DFT results

Compound & Space group & Method & Formation enthalpy [eV atom⁻¹] & lab value \\
\hline
orthorhombic TcTi$_{3}$ & #71 & DFT-r2SCAN & -0.32 & - \\
Sm2InTe & Cmcm & r2SCAN+rVV10 & -1.19 & - \\
Al$_{5}$La$_{3}$O$_{12}$ garnet & - & HSE06+D3 & -3.40 & - \\
tetragonal lanthanum monoantimonide & #123 & r2SCAN+rVV10 & -1.23 & LaSb (Fm-3m): formation enthalpy = -261.1 kJ/mol (300 K, direct-reaction isoperibol calorimetry) \\